Q: What does DFT (LDA) give for AlPS4 (I222) (+0.8% (001) biaxial strain)?
A: The energy difference ΔE with respect to the unstrained lattice is 0.567 meV atom⁻¹ and the mean in-plane stress σ∥ (positive = tensile) is 0.501 GPa.

Task: estimate the MACE-MPA-0 (machine-learned potential) result for Al3Ir2Ti (P-3m1).
Answer: isotropic shear modulus μ (Hill approximation) 59.99 GPa, Young's modulus (Voigt–Reuss–Hill average) 158.2 GPa, c11 247.8 GPa, c12 97.89 GPa, c13 87.48 GPa and c33 265.8 GPa

Q: What does DFT (PBE) give for CoPt2Al2 (Imm2) (on the lattice of CoNi2Al2)?
A: The density of electronic states g(E) within roughly 0.2 eV on either side of the Fermi level is 0.550 states/eV per atom.

Q: What does PET-OMat-S (machine-learned potential) give for PbFCl-type OSZr (+1.5% (001) biaxial strain)?
A: The volume is 14.2 Å3/atom.
When unstrained OSZr (P213) is measured, the volume is 15.40 Å³/atom (diffraction).

Task: estimate the MACE-MPA-0 (machine-learned potential) result for AlGa3In4N8 (P-4) (+1% (001) biaxial strain).
Answer: volume 13.6 Å3/atom

Q: What does revPBE+D3 give for ice VIII (H2O) (I4_1/amd) (+1% (001) biaxial strain)?
A: The energy difference ΔE with respect to the unstrained lattice is 0.270 meV atom⁻¹ and the mean in-plane stress σ∥ (positive = tensile) is 0.742 GPa.

Q: What does DFT (LDA) give for O4SiSn (C2) (+2% (010) biaxial strain)?
A: The longest Sn bond length in the first coordination shell is 1.932 Å and the strain perpendicular to the (010) plane is -1.306 %.

Q: What does DFT (PBEsol) give for BrF6K2Te (Fm-3m) (external pressure of 1 GPa)?
A: The density of electronic states g(E) within roughly 0.2 eV on either side of the Fermi level is 0.359 states/eV per atom.

Task: estimate the r²SCAN+rVV10 result for AgSbTe2 (P4/mmm) (remark: doubtful).
Answer: density of electronic states g(E) within roughly 0.2 eV on either side of the Fermi level 0.362 states/eV per atom and ⟨vF⟩ 5.247 10⁵ m/s

Q: What does DFT (PBEsol) give for BaO2STi (Pmm2) ((010)-plane biaxial strain: -2.4%, cell clamped out of plane)?
A: The lowest zone-center optical phonon frequency (negative if imaginary) is -61.64 cm-1.

Q: What does PET-OMat-S (machine-learned potential) give for As2GaIn (P3m1) (remark: without LO-TO splitting)?
A: The highest optical phonon frequency at Γ is 229 cm-1.

Q: What does MACE-MPA-0 (machine-learned potential) give for Ge4SiSn3 (P-43m)?
A: The volume is 26.8 Å3/atom.